Formula, Space group, System, experiment, Method, Remark, Result
MgZn5SSe5, Pm, -, -, mBEEF, -, computed max. energy gap near E_F 2.367 eV; computed electronic gap between occupied and empty levels 2.367 eV
FrY₂F₇, Cmmm, "O at the F position (O_{F}) (site 2 of 3), substituted fraction x = 1/21", -, DD-PBE0, doubtful, computed max. energy gap near E_F 7.188 eV
La₂YLuO₆, P2₁/c, "Mg at the Lu position (Mg_{Lu}), substituted fraction x = 1/4", -, HSE06, "doubtful: the k-mesh, or the interpolation on it, may be too coarse", computed max. energy gap near E_F 6.052 eV; computed electronic gap between occupied and empty levels 0.133 eV
SiC (silicon carbide), P3m1, "Be at the Si position (Be_{Si}) (site 1 of 5), 20% Be doping", "undoped SiC (6H, P63mc): band gap = 3.0 eV (UV-Vis-NIR transmission)", HSE06, -, computed max. energy gap near E_F 0.530 eV; computed electronic gap between occupied and empty levels 0.000 eV
MgZn₆S₇, R3m, "Cl at the S position (Cl_{S}) (site 7 of 7), substituted fraction x = 1/21", -, r2SCAN, -, computed max. energy gap near E_F 2.447 eV; computed electronic gap between occupied and empty levels 0.000 eV
Mg₂PN₃, Cmc2₁, "Ga at the P position (Ga_{P}), substituted fraction x = 1/6", "undoped Mg2PN3 (Cmc21): band gap = 5.0 eV (powder, diffuse reflectance)", HSE06, -, computed max. energy gap near E_F 3.243 eV; net magnetic moment of the simulation cell (spin only) 2 μ_B; largest on-site spin moment 0.581 μ_B
Zr₂TiGeO₈, C222, "neutral Zr-on-Ti antisite (Zr_{Ti}), 48 atoms per supercell", -, LDA, -, computed max. energy gap near E_F 2.809 eV; computed electronic gap between occupied and empty levels 2.809 eV
MgPb₂SnS₄, P1̄, "Zn at the Mg position (Zn_{Mg}), substituted fraction x = 1/4", -, SG4, -, computed max. energy gap near E_F 0.416 eV; computed electronic gap between occupied and empty levels 0.416 eV
cubic antiperovskite K₃OBr, -, "S at the O position (S_{O}), 12.5% S doping", -, PBEsol, -, computed max. energy gap near E_F 0.932 eV; computed electronic gap between occupied and empty levels 0.932 eV
ordered In₀.₅Ga₀.₅P₀.₅As₀.₅, P4̄m2, "Se at the P position (Se_{P}) (next to 4 In), substituted fraction x = 1/8", -, HSE06, -, computed max. energy gap near E_F 1.011 eV; computed electronic gap between occupied and empty levels 0.000 eV
PbZnTe₂, -, 2D sheet, -, optPBE-vdW, -, computed max. energy gap near E_F 1.224 eV; computed electronic gap between occupied and empty levels 1.224 eV
ScAlTa₂O₈, P2/m, "Hg at the Al position (Hg_{Al}), substituted fraction x = 1/4", -, r²SCAN+D3(BJ)-ATM, -, computed max. energy gap near E_F 2.255 eV; computed electronic gap between occupied and empty levels 0.561 eV
scrutinyite-type tin dioxide, -, "Ca at the Sn position (Ca_{Sn}), substituted fraction x = 1/8", "SnO2 (Pbcn): band gap = 3.74 eV (film, optical transmission)", DD-RSH-CAM, doubtful, computed max. energy gap near E_F 3.363 eV
ordered In₀.₂Al₀.₈P₀.₄As₀.₆, I4̄m2, "neutral Al-on-As antisite (Al_{As}) (next to 4 Al), 30 atoms per supercell", -, SCAN+rVV10, -, computed max. energy gap near E_F 0.357 eV; computed electronic gap between occupied and empty levels 0.041 eV
Ti₃SiO₈, Cm, "neutral native Ti interstitial (Tiᵢ), 36 atoms per supercell", -, PBEsol, -, computed max. energy gap near E_F 2.499 eV; computed electronic gap between occupied and empty levels 0.000 eV
ordered HfS₁.₅Te₀.₅, -, "neutral Te-on-S antisite (Te_{S}) (site 3 of 3) in a sheet, 36 atoms per supercell", -, HSE06, -, computed max. energy gap near E_F 0.530 eV; computed electronic gap between occupied and empty levels 0.530 eV
SnTe (tin telluride), Pnma, -, "SnTe (rock salt): band gap = 0.18 eV (300 K, direct)", HSE06, -, computed max. energy gap near E_F 0.545 eV; computed electronic gap between occupied and empty levels 0.545 eV
ordered Cd₀.₄Hg₀.₆S₀.₆Se₀.₄, Imm2, "neutral Li interstitial defect (Liᵢ), 30 atoms per supercell", -, TASK, -, computed max. energy gap near E_F 0.774 eV; computed electronic gap between occupied and empty levels 0.000 eV
Fr₂LaAgBr₆, Fm3̄m, "S at the Br position (S_{Br}), substituted fraction x = 1/18", -, PBEsol, doubtful: the cell isn't fully relaxed, computed max. energy gap near E_F 2.852 eV; computed electronic gap between occupied and empty levels 0.000 eV
Cs₂SnBr₄I₂, I4/mmm, -, "Cs2SnBr4I2 (alloy, Fm-3m): band gap = 1.63 eV (film, from diffuse reflectance spectra)", DD-r²SCANH, doubtful, computed max. energy gap near E_F 2.818 eV
ScNiAlO₄, Imma, "neutral missing Ni atom (v_{Ni}), 28 atoms per supercell", -, HSE06, not the ground state, computed max. energy gap near E_F 0.675 eV; net magnetic moment of the simulation cell (spin only) 4 μ_B; largest on-site spin moment 1.721 μ_B
SrSnS₃, R3̄, "vanadium at the Sn position, substituted fraction x = 1/6", -, RS-DDH, "doubtful: the step to a band edge, which was taken from another method's bands, may not hold here", computed max. energy gap near E_F 2.038 eV; computed electronic gap between occupied and empty levels 2.038 eV
MoBiF6, R-3, "neutral Mo-on-Bi antisite, 32-atom cell", -, HSE06, -, computed max. energy gap near E_F 3.303 eV; computed electronic gap between occupied and empty levels 3.303 eV; net magnetic moment of the simulation cell (spin only) 15 μ_B; largest on-site spin moment 2.075 μ_B
NbCl₂I₂, Immm, -, -, LDA, -, computed max. energy gap near E_F 0.840 eV; computed electronic gap between occupied and empty levels 0.840 eV